We ran GGA-PBEsol on ordered CdS0.125Se0.875 in Pm and found that its computed E_g^dir is 0.561 eV. When ordered Hg0.8Cd0.2Se0.2Te0.8 in R3m is calculated with r2SCAN+D3(BJ), the E_f is -0.24 eV per atom. We ran GGA-PBEsol on MnFe2Pd4Pt5 in Pmm2 (under uniaxial strain of +2% in the [010] direction) and found that its longest Pd–X distance (X = first-shell neighbor) is 2.762 Å and its ⟨ε_⊥⟩ is -0.710 %. We ran r²SCAN on ordered HfSn0.5Ge0.5O4 in P2 and found that its mass density is 7.251 g/cm^3, its mean nearest-neighbor separation is 1.969 Å, its lattice constant a is 5.523 Å, its lattice constant b is 5.535 Å, its c is 5.752 Å and its angle β between the conventional lattice vectors a and c is 118.3 °. When hcp iron in P63/mmc is calculated with GGA-PBEsol, the lattice constant a is 2.427 Å, the c is 3.840 Å, the mass density is 9.468 g/cm^3, the mean nearest-neighbor separation is 2.377 Å, the shortest Fe–X distance (X in the first shell) is 2.377 Å and the longest Fe–X distance (X = first-shell neighbor) is 2.427 Å. Measurements on Fe (Im-3m) find a density of 7870 kg/m³ (at STP). We ran r²SCAN on TiCrAlC in P63mc and found that its D(E) averaged from about 0.4 eV below to about 0.4 eV above E_F is 0.525 states/eV per atom. When NiAs-type SnCu is calculated with PET-MAD-S 1.6 (machine-learned potential), the volume per atom is 18.7 Å³/atom. Experiment gives SnCu (P63/mmc) a volume of 19.33 Å³/atom (diffraction). We ran PBE+U on NaLi2V6O12 in P-3 and found that its volume per atom is 10.2 Å³/atom. We ran GGA-PBEsol on ordered Mg0.5Cd0.5SnO3 in R3 (under uniaxial strain of +3% in the [0001] direction) and found that its hole conductivity effective mass (directional harmonic mean) is 2.129 m0, its strain energy E_s is 4.885 meV atom⁻¹ and its axial stress under uniaxial loading (tensile positive) is 4.551 GPa. We ran GGA-PBEsol on zinc blende magnesium sulfide and found that its Hill shear modulus is 18.22 GPa, its polycrystalline Young's modulus (Hill) is 49.39 GPa, its elastic stiffness coefficient c11 is 69.87 GPa, its elastic stiffness coefficient c12 is 50.62 GPa and its elastic stiffness coefficient c44 is 27.89 GPa. When Hg2H in P-3m1 (with the lattice vectors of Ag2H) is calculated with PBE+D3, the D(E) averaged from about 0.2 eV below to about 0.2 eV above E_F is 0.309 states/eV per atom and the Fermi-surface average of v_F is 11.14 10⁵ m/s. When KLaRu2O6 in P4/mmm is calculated with GGA-PBEsol, the lattice constant a is 3.950 Å, the c is 7.640 Å, the mass density is 6.635 g/cm^3 and the mean nearest-neighbor separation is 2.091 Å. We ran r²SCAN on Cs3MgBr5 in I4/mcm and found that its volume per atom is 40.5 Å³/atom. When ordered W0.5Mo0.5SSe in Pm ((001)-plane biaxial strain: -4.5%, cell clamped out of plane) is calculated with GW (G0W0@PBE) (remark: doubtful), the computed E_g^dir is 1.491 eV. Measurements on W0.5Mo0.5SSe (alloy, P63/mmc) find an optical gap of 1.74 eV (nanostructure, UV-Vis absorbance). When NbW2Mo in C2/m (C2/m atomic arrangement with 44% mixed pairs) is calculated with PET-OMAD-S (machine-learned potential), the E_f is -0.04 eV per atom. We ran WC on rock salt zirconium nitride in Fm-3m and found that its D(E) averaged from about 0.2 eV below to about 0.2 eV above E_F is 0.324 states/eV per atom and its Fermi-surface average of v_F is 10.41 10⁵ m/s. When Mg2Hg4S5Se in P3m1 is calculated with MACE-MPA-0 (machine-learned potential), the volume per atom is 26.5 Å³/atom. When Ru2PtNi in Pmmm is calculated with DFT-LDA, the D(E) averaged from about 0.2 eV below to about 0.2 eV above E_F is 1.462 states/eV per atom and the Fermi-surface average of v_F is 2.891 10⁵ m/s. We ran GGA-PBEsol on ordered Cd0.5Zn0.5O in P3m1 (under uniaxial strain of -1.5% in the [0001] direction) and found that its strain energy E_s is 1.068 meV atom⁻¹ and its axial stress under uniaxial loading (tensile positive) is -1.554 GPa. We ran GGA-PBEsol on YSc2AlN4 in I4/mmm and found that its E_f is -1.66 eV per atom. When ordered InGa0.5Al0.5O3 in R3 (ε_biax = +3% in the (0001) plane) is calculated with GGA-PBEsol, the hole conductivity effective mass (directional harmonic mean) is 1.745 m0, the strain energy E_s is 22.13 meV atom⁻¹ and the average of the two in-plane principal stresses (tension taken as positive) is 11.01 GPa. We ran GGA-PBE on epsilon-gallium telluride (remark: doubtful: it includes the strain energy of another functional's geometry) and found that its energy relative to the P63/mmc phase is 0.07 meV atom⁻¹. We ran optB86b-vdW on rutile titanium dioxide (ε_biax = +3% in the (100) plane) and found that its volume per atom is 10.7 Å³/atom. In experiments on unstrained TiO2 (P42/mnm), the volume is 10.40 Å³/atom (diffraction). We ran GGA-PBEsol on LiPtGa2 in Fm-3m and found that its elastic stiffness coefficient c44 is 71.52 GPa and its Voigt-Reuss-Hill Poisson ratio ν_VRH is 0.356.